DFT results

CaLaAgSeTe2 [Cmcm] by GGA-PBEsol (remark: doubtful) -> εs 19.8
BaSr2Tl3S3Cl3 [Cm, #8], (001) biaxial strain, ε = -1% by GGA-PBEsol -> εs 10.3
BaGeTeO6 [P-6c2, #188] by r²SCAN -> εs 9.0
MgZrF6 [C2/m, #12] by GGA-PBEsol -> εs 5.6
LiSn2I5 [C2], -1% uniaxial strain along [100] by GGA-PBEsol -> εs 29.1
Be2ZnHgSe4 [I-4] by r²SCAN -> εs 11.1
zinc-blende ZnSe [F-43m], +0.75% uniaxial strain along [110] by r²SCAN -> εs 9.5 [measured: unstrained ZnSe (F-43m): static permittivity 8.8]
Al5PAsSb3 [Imm2, #44], at a pressure of 1 GPa by GGA-PBEsol (remark: doubtful) -> εs 12.6
SrV2O6 [C2/m, #12] by GGA-PBEsol -> εs 11.2
wolframite-type ScTaO4 [P2/c], +2% uniaxial strain along [100], other dimensions held by r²SCAN -> εs 23.7
Zn3TeS2 [I212121], +2% biaxial strain in the (001) plane by r²SCAN -> εs 17.0
Ba4SeS2Te [Pmmm, #47], +0.5% strain applied along the [001] axis by r²SCAN -> εs 16.3
CaWS4 [I41/a, #88] by r²SCAN (remark: doubtful) -> εs 20.2
CsNaOsO4 [I-4, #82], (100) biaxial strain, ε = -1.5% by GGA-PBEsol -> εs 4.8
Cu2ScAlSe4 [I-42m, #121], (001) biaxial strain, ε = +1.5% by GGA-PBEsol (remark: doubtful) -> εs 11.4
CsLi2Sb [Fm-3m, #225] by GGA-PBEsol (remark: doubtful) -> εs 35.8
K2Ta2SeS3 [P3m1, #156] by GGA-PBEsol (remark: doubtful) -> εs 12.1
Cu2InBTe3Se [P1] by GGA-PBEsol (remark: doubtful) -> εs 15.1
MgIn2SeS3 [P1, #1] by r²SCAN+D4 -> εs 8.2
RbCsAg2Au2P2 [C2, #5] by GGA-PBEsol (remark: doubtful) -> εs 15.2
Cs3NaMoWO8 [P3m1, #156], (0001) biaxial strain, ε = -1% by GGA-PBEsol -> εs 8.8
ilmenite-type MgGeO3 [R-3, #148] by r²SCAN+D3(BJ) -> εs 10.0 [measured: MgGeO3 (Pbca): static permittivity 6.8 (polycrystal, microwave dielectric measurement)]
Ag2B2S3Se [C2] by GGA-PBEsol -> εs 10.6
Th2N2ClF [R3m, #160] by r²SCAN -> εs 15.1
BaMgPH [P63mc, #186] by r²SCAN -> εs 12.0
Zn2AlBiO6 [R3, #146], (11-20) in-plane biaxial strain of -3%, no out-of-plane cell relaxation by GGA-PBEsol (remark: doubtful) -> εs 14.6
Ti3GeN4O2 [P1] by r²SCAN -> εs 10.3
Ga4B2N4AsP [Cm, #8] by GGA-PBEsol (remark: doubtful) -> εs 12.4
HfZr2SiC4 [P3m1, #156], (11-20) biaxial strain, ε = -1.5% by GGA-PBEsol (remark: doubtful) -> εs 22.1
Bi2In2S5O [P1, #1], (010) biaxial strain, ε = -0.75% by GGA-PBEsol -> εs 38.1
CsLiMgO2 [C2/m] by GGA-PBEsol -> εs 12.0
CuAlGaS3Br [Cm, #8] by r²SCAN -> εs 7.6